When Ba1 S5 Sr4 [I4/mmm] is calculated with SOGGA11, the mean atomic volume is 29.6 A^3/atom.
When S3 Se3 Sn2 Ti1 [P3m1] is calculated with r2SCAN+D3(BJ), the mean atomic volume is 23.3 A^3/atom.
When ZrPdAuZn [F-43m] is calculated with DFT (r2SCAN), the density of electronic states g(E) within roughly 0.2 eV on either side of the Fermi level is 0.588 states/eV per atom, the average band velocity magnitude at EF is 5.338 10⁵ m/s, the polarization-averaged intraband plasma energy is 5.336 eV and the direction-averaged resistivity scaling figure of merit (ρ0λ) is 10.24 10⁻¹⁶ Ω m².
When As2 In3 P1 [P63mc] is calculated with PET-MAD-S 1.6 (machine-learned potential), the compression modulus is 59 GPa.
We ran DFT (r2SCAN) on Al2 Ga1 N3 [Cmc21] and found that its calculated minimum direct energy gap is 4.008 eV. In the lab, Al2 Ga1 N3 (alloy, P63mc) shows a band gap of 4.87 eV (film, optical transmittance and reflectance).
When AgBi3S6 [P-1] is calculated with DFT (LDA), the mean atomic volume is 23.5 A^3/atom.
We ran CHGNet 0.3.0 (machine-learned potential) on aluminum tetraoxycarbide (Al4CO4) [Cmc21] (+1.5% uniaxial strain along [001]) and found that its wavenumber of the lowest-lying optical phonon at the Brillouin zone centre (negative if imaginary) is 111.1 1/cm.
We ran MACE-MPA-0 (machine-learned potential) on Cu4 P1 [I4/m] (on the lattice of Cu4As) and found that its wavenumber of the lowest-lying optical phonon at the Brillouin zone centre (negative if imaginary) is 45.69 1/cm.
We ran DFT-PBEsol on Al2 As4 Sr3 [C2/c] (at 1 GPa) and found that its mean atomic volume is 25.8 A^3/atom.
We ran PET-MAD-S 1.6 (machine-learned potential) on Ga2Al2AsSb3 [P3m1] (+1% biaxial strain in the (11-20) plane) (remark: without LO-TO splitting) and found that its maximum zone-center phonon frequency (no LO-TO splitting) is 325 1/cm.
When Al1 B3 Ga2 N2 P4 [Cm] (+1.5% biaxial strain in the (001) plane) is calculated with hybrid DFT (HSE06) (remark: without LO-TO splitting), the maximum zone-center phonon frequency (no LO-TO splitting) is 924 1/cm.
When Ag6 F8 Sr1 [R-3] is calculated with DFT-PBEsol, the lattice parameter a is 9.179 angstrom, the length of lattice vector c is 9.415 angstrom, the ρ is 6.431 g/cm^3, the average nearest-neighbor distance is 2.251 angstrom, the distance from fluorine to the closest atom in its first coordination shell is 2.231 angstrom and the longest F–neighbour distance in the first coordination sphere is 2.810 angstrom.
When CaGa2Se2Te2 [C2] is calculated with DFT-PBEsol, the transverse wave speed cT in a polycrystalline solid is 1.384 km s⁻¹ and the Debye temperature ΘD from the average sound velocity is 149.6 K.
When I8 Li2 Sc1 Y1 [C2/m] is calculated with PET-OMat-S+D3(BJ) (machine-learned potential), the compression modulus is 15 GPa.
When Na2SeO4 [I-42m] is calculated with hybrid DFT (HSE06), the calculated minimum direct energy gap is 6.034 eV.
When SrRhSi [P4/nmm] is calculated with PBEsol+U, the density of electronic states g(E) within roughly 0.2 eV on either side of the Fermi level is 0.510 states/eV per atom.
When Be1 Pb1 S1 Se1 [R3m] is calculated with HLE17, the calculated minimum direct energy gap is 2.549 eV.
We ran MACE-MPA-0 (machine-learned potential) on Al3 La1 Ni2 [P6/mmm] and found that its compression modulus is 97 GPa.
We ran DFT-PBEsol on Ni1 Pd1 Sn2 [P4/mmm] and found that its ΔEf is -0.21 eV atom⁻¹.
We ran hybrid DFT (HSE06) on Cd1 Sb2 [I4122] (-0.75% biaxial strain in the (110) plane) and found that its calculated VBM–CBM gap is 0.44 eV.
When VTiSiC3 [P3m1] is calculated with DFT-PBEsol (remark: without LO-TO splitting), the maximum zone-center phonon frequency (no LO-TO splitting) is 781 1/cm.
When β-Si3N4 [P63/m] is calculated with DFT (r2SCAN), the wavenumber of the lowest-lying optical phonon at the Brillouin zone centre (negative if imaginary) is 185.0 1/cm, the ⟨ε∞⟩ is 4.005, the directionally averaged long-wavelength refractive index is 2.001 and the optical birefringence (extraordinary minus ordinary) is 0.021. Experimentally, it has an electronic permittivity of 4 and a refractive index of 2.02 (β, single crystal, at 589 nm, in the basal plane, immersion).
We ran hybrid DFT (HSE06) on In1 Pt1 Rh1 Sc1 [F-43m] and found that its wavenumber of the lowest-lying optical phonon at the Brillouin zone centre (negative if imaginary) is 101.0 1/cm.
When Cd1 Mg2 O3 [P-3m1] is calculated with hybrid DFT (HSE06), the calculated minimum direct energy gap is 3.635 eV.
When O12 Sb1 Sn2 Ta3 [P1] is calculated with vdW-DF-cx (remark: doubtful: it includes the strain energy of another functional's geometry), the SnSb2O6–SnTa2O6 mixing energy (C2/c endmembers as reference) is -7.341 meV/atom.
When Ag1 Al2 Cu1 O4 [P-6m2] is calculated with DFT (r2SCAN), the ΔEf is -2.28 eV atom⁻¹.
We ran r2SCAN+SOC on Ta2HfAsP2 [Amm2] and found that its mean atomic volume is 17.1 A^3/atom.
When WO3 [Pm-3m] is calculated with DFT (r2SCAN) (remark: without LO-TO splitting), the maximum zone-center phonon frequency (no LO-TO splitting) is 576 1/cm.
We ran hybrid DFT (HSE06) on MgZrPdAl [F-43m] (on the lattice of MgZrPdZn) and found that its density of electronic states g(E) within roughly 0.2 eV on either side of the Fermi level is 0.361 states/eV per atom and its average band velocity magnitude at EF is 6.327 10⁵ m/s.
We ran SOGGA on GdCo2Ge2 [I4/mmm] (remark: not the ground state) and found that its density of electronic states g(E) within roughly 0.2 eV on either side of the Fermi level is 0.680 states/eV per atom, its spin polarization near the Fermi level is 9.01 % and its largest on-site spin moment is 6.802 Bohr magnetons.
We ran PET-MAD-S 1.6 (machine-learned potential) on Al1 Se1 Te1 [P1] (on the lattice of ScTeSe) and found that its wavenumber of the lowest-lying optical phonon at the Brillouin zone centre (negative if imaginary) is 47.02 1/cm.
When Ga5P4Sb [Imm2] (+0.5% biaxial strain in the (100) plane) is calculated with DFT-PBEsol, the wavenumber of the lowest-lying optical phonon at the Brillouin zone centre (negative if imaginary) is 54.85 1/cm.